Calculated properties

At the PBEsol level, tetragonal barium platinum silicide (BaPtSi<sub>3</sub>) (space group I4mm, no. 107) (-1.5% [001] uniaxial strain, lateral dimensions fixed) shows an avg. NN distance r<sub>NN</sub> of 2.609 Å, a d<sub>min</sub>(Si–first shell) of 2.439 Å and a largest Si–ligand distance in the first coordination shell of 2.580 Å.

According to GLLB-SC, trigonal ordered SnS<sub>1.25</sub>Se<sub>0.75</sub> (space group P3m1, no. 156) ((0001) in-plane biaxial strain of +3%, no out-of-plane cell relaxation) has a m<sub>e</sub>* of 0.40 m0.

At the PBEsol level, a two-dimensional crystal of diphosphorus triselenide (P<sub>2</sub>Se<sub>3</sub>) (uniaxial strain ε<sub>yy</sub> = +1%, y in-plane and ⊥ shortest lattice vector) (remark: doubtful: the k-points may have missed a band edge, or a crossing of bands) shows a harmonic mean of the directional hole effective masses of 0.623 m0.

At the mBJ level, monoclinic scandium indium aluminum nitride (Sc<sub>2</sub>InAlN<sub>4</sub>) (space group P2/m, no. 10) (+2.25% [001] uniaxial strain, lateral dimensions fixed) shows a calculated energy band gap of 2.24 eV.

At the GFN1-xTB (tight binding) level, tetragonal GeSi<sub>5</sub> (space group I-4m2, no. 119) ((110) in-plane biaxial strain of -1.5%, no out-of-plane cell relaxation) shows a strain-induced change in total energy of 6.172 meV atom⁻¹ and a mean in-plane stress (negative in compression) of -3.074 GPa.

At the non-SCC DFTB (tight binding) level, orthorhombic tridymite (silicon dioxide) (space group C222<sub>1</sub>, no. 20) (+1% (001) biaxial strain) shows a softest optical mode frequency at q = 0 (negative if unstable) of 55.36 1/cm.

According to rev-vdW-DF2, Sb4SeS (space group P3m1) has a volume of 27.5 Å³ per atom.

According to WC, CuAu-ordered Ga<sub>0.5</sub>Al<sub>0.5</sub>N (space group P-4m2, no. 115) (sheared by +1.5% between the [110] and [001] axes) has a calculated energy band gap of 2.79 eV.

According to rVV10, rhombohedral lead titanium telluride (PbTiTe<sub>3</sub>) (space group R3m, no. 160) has an average DOS within approximately ±0.2 eV of the Fermi level of 0.536 states/eV per atom.

At the PBE level, orthorhombic hafnium tungsten oxide (HfWO<sub>5</sub>) (space group Pmma, no. 51) (remark: doubtful: it includes the strain energy of another functional's geometry) shows a formation energy of -2.75 eV atom⁻¹.

At the PW91 level, wurtzite aluminium antimonide shows a volume of 30.0 Å³ per atom. In the lab, AlSb (F-43m) shows a volume of 28.86 Å³/atom (diffraction).

At the PBEsol level, monoclinic Ti-Ni-Al compound Ti<sub>2</sub>NiAl<sub>5</sub> (space group P2, no. 3) shows a formation energy of -0.24 eV atom⁻¹.

According to r²SCAN, AgHgAsS3 (space group Cc) has a d<sub>min</sub>(S–first shell) of 2.262 Å and a largest S–ligand distance in the first coordination shell of 2.950 Å.

According to PBE, antiperovskite Fe<sub>3</sub>NiN has a unit-cell parameter a of 3.775 Å, a density of 7.413 g/cc and an avg. NN distance r<sub>NN</sub> of 2.044 Å. When Fe3NiN (Pm-3m) is measured, a = 3.79 Å (cubic, 293 K).

At the PBE+SOC level, AlBNAs (space group R3m) (remark: doubtful: the gap is so narrow that the bands may be inverted) shows a harmonic mean of the directional hole effective masses of 0.311 m0.

At the PET-OMat-S+D3(BJ) (machine-learned potential) level, Sb4Se3Te3 (space group P-1) shows a compression modulus of 31 GPa.

At the PBE+U level, CrGaO3 (space group R32) shows a magnetic moment of 0.00 μB per atom.

At the PBEsol level, SnSiO3 (space group R32) shows a formation energy of -1.77 eV atom⁻¹.

At the r²SCAN level, WC-type niobium mononitride (-0.5% [0001] uniaxial strain) (remark: without LO-TO splitting) shows a highest optical phonon frequency at Γ of 543 1/cm.

According to revPBE, MoTiSe3Te (space group P21/m) has an average DOS within approximately ±0.4 eV of the Fermi level of 0.338 states/eV per atom.

At the GLLB-SC level, hexagonal MoSeTe (space group P6<sub>3</sub>mc, no. 186) (+1% (0001) biaxial strain) shows a calculated energy band gap of 1.04 eV.

According to PBE, NaPb3 (space group Pm-3m) has a volume of 30.1 Å³ per atom. Experimentally, NaPb3 (Pm-3m) has a volume of 29.13 Å³/atom (diffraction).

At the r²SCAN level, BaSrHf2O6 (space group Fm-3m) (remark: doubtful: the cell's symmetry or starting geometry may have kept it from a lower structure) shows a m<sub>e</sub>* of 0.49 m0.

According to MACE-MPA-0 (machine-learned potential), monoclinic Fe-Co compound Fe<sub>3</sub>Co<sub>5</sub> (space group Pm, no. 6) (remark: doubtful; without LO-TO splitting) has a highest optical phonon frequency at Γ of 290 1/cm.

At the PET-OMat-S (machine-learned potential) level, tetragonal Hf<sub>5</sub>SiN<sub>8</sub> (space group I-4, no. 82) shows a volume of 13.2 Å³ per atom.

According to PBEsol, indium(III) nitride (InN) (-1.5% (0001) biaxial strain) has a unit-cell parameter a of 3.478 Å, a unit-cell parameter c of 5.771 Å, a density of 7.077 g/cc, an avg. NN distance r<sub>NN</sub> of 2.138 Å, a d<sub>min</sub>(N–first shell) of 2.138 Å and a largest N–ligand distance in the first coordination shell of 2.152 Å. In the lab, unstrained InN (P63mc) shows a = 3.53 Å (300 K) and a density of 6.88 g/cm³.

According to PBE, trigonal Al<sub>3</sub>N<sub>2</sub>As (space group P3m1, no. 156) (in the Al<sub>3</sub>N<sub>2</sub>P lattice) has an avg. NN distance r<sub>NN</sub> of 1.968 Å and an average distance from the As site to its 4 nearest neighbors of 2.344 Å.

At the HSE06@PBE level, orthorhombic ordered GaTe<sub>0.75</sub>S<sub>0.25</sub> (space group Cmmm, no. 65) (remark: doubtful: the step to a band edge, which was taken from another method's bands, may not hold here) shows a calculated E<sub>g</sub>^dir of 0.551 eV.

According to HSE06@PBE, InGaAl2O6 (space group Cm) has a calculated E<sub>g</sub>^dir of 4.324 eV.

According to PBE, hexagonal molybdenum indium sulfide (Mo<sub>3</sub>InS<sub>3</sub>) (space group P6<sub>3</sub>/m, no. 176) has a calculated energy band gap of 0.00 eV.

At the HSEsol level, zinc-blende ZnS (space group F-43m, no. 216) shows a calculated E<sub>g</sub>^dir of 3.326 eV. Experiment gives ZnS (F-43m) a band gap of 3.67 eV (sphalerite).

At the MACE-MPA-0 (machine-learned potential) level, monoclinic barium lead tin sulfide (BaPbSn<sub>2</sub>S<sub>4</sub>) (space group C2/m, no. 12) (+1.5% (010) biaxial strain) shows a strain-induced change in total energy of 2.184 meV atom⁻¹ and a mean in-plane stress (negative in compression) of 0.805 GPa.